GaAl<sub>3</sub>AsSb<sub>3</sub> (space group R3m, #160), under uniaxial strain of -3% in the [1-100] direction | PET-OMat-S+D3(BJ) (machine-learned potential) | strain energy 6.171 meV per atom | tension-positive uniaxial stress -2.377 GPa
YOF (space group P21/c) | r2SCAN | theoretical density 4.837 g/cm^3 | average distance from each atom to its closest neighbor 2.251 angstrom | lattice constant a 5.607 angstrom | unit cell dimension b 5.501 angstrom | c 5.596 angstrom | cell angle beta (conventional cell) 99.71 ° [measured: YOF (rhombohedral, R-3m): density 5.23 g/cm³ (powder, X-ray density, X-ray diffraction)]
MgIr<sub>2</sub>Sn<sub>2</sub> (space group P-3m1, #164), biaxial ε<sub>∥</sub> = +1.5%, (11-20) plane | r2SCAN+rVV10 | average DOS within approximately ±0.2 eV of the Fermi level 0.374 states/eV per atom
10H-ZnS | r2SCAN+D3(BJ)-ATM (remark: without LO-TO splitting) | ω<sub>max</sub>(Γ) 346 cm⁻¹ [measured: ZnS (F-43m): highest zone-centre phonon 278 cm⁻¹ (at 16 K, by Raman scattering)]
CdI2-type HfSe<sub>2</sub> | LDA | volume per atom 23.3 A^3/atom
Sn<sub>3</sub>Ge<sub>3</sub>Se<sub>2</sub>Te<sub>4</sub> (space group Cm, #8) | rVV10 | shear modulus (VRH average) 18.67 GPa | aggregate Young's modulus Y (VRH) 47.05 GPa | Poisson's ratio (Voigt–Reuss–Hill average) 0.260 | speed of sound (longitudinal, polycrystalline) 3.177 km/s | transverse sound velocity v<sub>t</sub> of the polycrystalline aggregate 1.809 km/s | Debye temperature (elastic) 192.4 K
roquesite (CuInS<sub>2</sub>) | LDA | volume per atom 20.1 A^3/atom [measured: volume 21.20 Å³/atom (diffraction)]
Ti<sub>3</sub>ZnAl<sub>3</sub>Si<sub>2</sub> (space group P-62m, #189) | PET-OMat-S (machine-learned potential) | shear modulus (VRH average) 50.78 GPa | aggregate Young's modulus Y (VRH) 133.3 GPa | elastic constant C<sub>11</sub> 188.8 GPa | elastic constant C<sub>12</sub> 94.95 GPa | elastic constant C<sub>13</sub> 90.68 GPa | elastic constant C<sub>33</sub> 148.7 GPa
Cd<sub>5</sub>STe<sub>4</sub> (space group R3m, #160), under uniaxial strain of +0.8% in the [1-100] direction | r2SCAN | strain energy 0.267 meV per atom | tension-positive uniaxial stress 0.325 GPa
TaAlF<sub>6</sub> (space group Fm-3m, #225) | r2SCANh | calculated smallest valence-to-conduction band gap at the same k-point 4.163 eV
Rh2Sn3Pb (space group Fmm2), at 12 GPa | HSE06 | average DOS within approximately ±0.2 eV of the Fermi level 0.284 states/eV per atom
GaAl<sub>3</sub>N<sub>4</sub> (space group P3m1, #156), under uniaxial strain of -0.75% in the [0001] direction | r2SCAN | strain energy 0.720 meV per atom | tension-positive uniaxial stress -2.659 GPa
Ba<sub>2</sub>SrPbSe<sub>4</sub> (space group P2/m, #10), biaxial ε<sub>∥</sub> = +0.75%, (001) plane | PBEsol | volume per atom 32.2 A^3/atom
Ga<sub>3</sub>P<sub>2</sub>Sb (space group Cm, #8) | HSE06 | calculated E<sub>g</sub> 0.65 eV [measured: Ga3P2Sb (alloy, F-43m): band gap 1.7 eV (film, spectroscopic ellipsometry)]
TaW<sub>3</sub> (space group P4/mmm, #123) | EAM (force field) | lowest q = 0 optical phonon frequency ν<sub>opt</sub> (minus sign if imaginary) 116.8 cm⁻¹
M'-type YTaO<sub>4</sub>, +3% [010]/[100] shear strain | PET-MAD-S 1.6 (machine-learned potential) (remark: without LO-TO splitting) | ω<sub>max</sub>(Γ) 801 cm⁻¹ [measured: unstrained YTaO4 (M' (modified monoclinic), P2/c): highest zone-centre phonon 818 cm⁻¹ (powder, Raman-active modes only, Raman spectroscopy)]
Cd<sub>2</sub>Zn<sub>2</sub>SSe<sub>3</sub> (space group P3m1, #156) | TASK | calculated E<sub>g</sub> 2.37 eV
FePd<sub>5</sub> (space group P-62m, #189) | EAM (force field) | elastic constant C<sub>44</sub> 39.67 GPa | Poisson's ratio (Voigt–Reuss–Hill average) 0.376 | speed of sound (longitudinal, polycrystalline) 4.819 km/s | transverse sound velocity v<sub>t</sub> of the polycrystalline aggregate 2.148 km/s | Debye temperature (elastic) 297.1 K
Ca<sub>4</sub>Cl<sub>5</sub>F<sub>3</sub> (space group Pm, #6) | EV93 | conduction-band effective mass 1.26 m_0
FeCd<sub>2</sub> (space group Cmcm, #63) | HSE06 | magnetic moment per atom 0.97 μ_B/atom
Cd<sub>2</sub>Zn<sub>3</sub>S<sub>3</sub>Te<sub>2</sub> (space group R3m, #160) | revPBE0 | calculated E<sub>g</sub> 1.36 eV
BaYTe2 (barium yttrium telluride) (space group P4/mmm) | HSE06 | calculated E<sub>g</sub> 0.00 eV
CuGePS (space group R3m, #160), +3.38% [1-100]/[11-20] shear strain | HSE06 | strain energy 3.276 meV per atom | shear stress σ<sub>s</sub> 1.641 GPa
MnFeB<sub>2</sub> (space group Amm2, #38) | HSE06 | average DOS within approximately ±0.2 eV of the Fermi level 0.202 states/eV per atom | spin polarization P close to the Fermi level -5.79 % | maximum site-projected spin moment 3.082 μ_B